According to DFT-r2SCAN, SrBe2N2 (space group I4/mcm) has an atomic volume of 11.8 Å^3/atom. Measurements on SrBe2N2 (I4/mcm) find a volume of 11.93 Å³/atom (diffraction). At the DFT-r2SCAN level, Rh3H8 (space group Pm-3m) shows an atomic volume of 6.7 Å^3/atom. At the r2SCAN+U+rVV10 level, CoTcI6 (space group R3) shows an atomic volume of 34.5 Å^3/atom. According to r2SCAN+rVV10, K2Ag2F9 (space group C2/m) has an atomic volume of 15.1 Å^3/atom. According to DFT-PBE, Cs2NaTiCl6 (space group Fm-3m) has an atomic volume of 29.5 Å^3/atom. According to DFT-r2SCAN, ScNiBe (space group Cmcm) has an atomic volume of 12.9 Å^3/atom. According to DFT-r2SCAN, ThGe2 (space group Cmmm) has an atomic volume of 23.5 Å^3/atom. According to DFT-PBE, LiBaInP2 (space group P3m1) has an atomic volume of 25.2 Å^3/atom. At the DFT-r2SCAN level, RbPrO2 (space group R-3m) shows an atomic volume of 19.3 Å^3/atom. At the HSEsol level, Cs2SbBrCl5 (space group P4/mmm) shows an atomic volume of 32.5 Å^3/atom. At the DFT-HSE06 level, Ba3Lu4O9 (space group C2/m) shows an atomic volume of 15.9 Å^3/atom. Experimentally, Ba3Lu4O9 (R3) has a volume of 16.24 Å³/atom (diffraction). According to DFT-r2SCAN, ScFe12 (space group I4/mmm) has an atomic volume of 12.8 Å^3/atom. According to vdW-DF3-opt2, thortveitite-type Cu2As2O7 has an atomic volume of 12.5 Å^3/atom. In experiments on Cu2As2O7 (C2/c), the volume is 12.40 Å³/atom (293 K, diffraction). At the r2SCAN+U level, SrPb3Mn4O4(BO3)4 (space group Pm) shows an atomic volume of 12.2 Å^3/atom. At the DFT-r2SCAN level, ZrZnAl2 (space group I4/mmm) shows an atomic volume of 17.0 Å^3/atom. At the DFT-r2SCAN level, GdTiSi (space group P4/nmm) shows an atomic volume of 21.0 Å^3/atom. According to DFT-PBE, RbGd2SbS2 (space group P6_3/mmc) has an atomic volume of 29.7 Å^3/atom. According to r2SCAN+U, CsBaCrF6 (space group P6_3mc) has an atomic volume of 16.3 Å^3/atom. According to r2SCAN+U+rVV10, MoCl3 (space group R-3c) has an atomic volume of 22.5 Å^3/atom. Experiment gives MoCl3 (C2/c) a volume of 22.32 Å³/atom (diffraction). According to DFT-r2SCAN, SrP4O11 (space group P2) has an atomic volume of 13.2 Å^3/atom. According to DFT-r2SCAN, Ag2Fe2TeSe3 (space group C2) has an atomic volume of 25.3 Å^3/atom. According to DFT-r2SCAN, La2NpO6 (space group C2/m) has an atomic volume of 14.4 Å^3/atom. At the r2SCAN+rVV10 level, Mn3Rh4Sb (space group R-3m) shows an atomic volume of 14.5 Å^3/atom. At the DFT-r2SCAN level, ScMn3FeIr5 (space group I4_1md) shows an atomic volume of 14.2 Å^3/atom.